Computed values

crystal & space group & case & theory & remark & result & lab value \\
\hline
ordered PbS$_{0.5}$Se$_{0.5}$ & R$\bar{3}$m & - & GW (G₀W₀@PBE) & - & calculated E$_{g}$ 0.63 eV & PbS0.5Se0.5 (alloy, Fm-3m): band gap = 0.33 eV (300 K) \\
SmRu$_{3}$Si$_{2}$ & P6/mmm & - & MACE-MPA-0 (machine-learned potential) & - & formation energy -0.66 eV per atom & - \\
PbSi$_{9}$ & R3m & - & PET-OMat-S (machine-learned potential) & - & formation energy 0.16 eV per atom & - \\
B1 scandium nitride & - & - & RPBE & doubtful: so small a gap may close between the k-points & calculated E$_{g}$ 0.08 eV & band gap = 0.9 eV \\
MoReTe$_{4}$ & P$\bar{6}$m2 & - & r²SCAN+rVV10 & doubtful: the cell isn't fully relaxed & density of states within about 0.2 eV of the Fermi energy 0.353 states/eV per atom; spin polarisation near the Fermi level 59.04 %; largest single-site spin moment (m$_{max}$) 0.844 Bohr magnetons & - \\
ordered Zr$_{0.5}$Ti$_{0.5}$N & P4/mmm & - & GGA-PBEsol & - & density of states within about 0.2 eV of the Fermi energy 0.414 states/eV per atom; ⟨v$_{F}$⟩ 7.380 10⁵ m/s & - \\
Ag$_{4}$FeSbO$_{6}$ & C2/c & - & PBE+U & - & calculated lowest unoccupied minus highest occupied band energy on the Brillouin-zone sampling grid (can exceed the band gap, 0 if smaller than 0.1 eV) 0.17 eV & - \\
GdCuS$_{2}$ & P2$_{1}$/c & - & PBE+U & - & atomic volume 19.2 A^3/atom & volume = 18.79 Å³/atom (diffraction) \\
InGa$_{3}$Se$_{3}$S & P3m1 & -0.8% biaxial strain in the (0001) plane & PBE+D3(BJ) & - & calculated E$_{g}$ 0.88 eV & - \\
HfMo$_{3}$N$_{4}$ & P2/m & - & GGA-PBE & - & atomic volume 10.5 A^3/atom & - \\
Lu$_{2}$PdNiGe$_{2}$ & Pmmn & - & GGA-PBE & - & cell length a 4.275 angstrom; lattice parameter b 13.59 angstrom; lattice constant c 7.388 angstrom & - \\
ottemannite tin sesquisulfide & Pnma & +2.25% shear strain between [010] and [001] & LDA & doubtful & m$_{e}$* 0.81 m0 & - \\
NiTa$_{2}$ & Fm$\bar{3}$m & +1.6% uniaxial strain along [001] & PET-OMAD-S (machine-learned potential) & - & atomic volume 17.1 A^3/atom & unstrained NiTa2 (I4/mcm): volume = 15.69 Å³/atom (diffraction) \\
MoS$_{2}$ (molybdenum disulfide) & - & two-dimensional structure, on the lattice of MoSe2 & GGA-PBE & - & electron affinity χ 4.93 eV & - \\
SrCeO$_{3}$ (strontium cerate) & P3m1 & +1.6% biaxial strain in the (0001) plane & GGA-PBE & - & strain energy E$_{s}$ 5.067 meV per atom; mean in-plane stress σ$_{∥}$ (positive = tensile) 3.333 GPa & - \\
Hf$_{3}$S$_{4}$Se$_{2}$ & P$\bar{3}$m1 & - & PBE+D3(BJ) & - & atomic volume 22.4 A^3/atom & - \\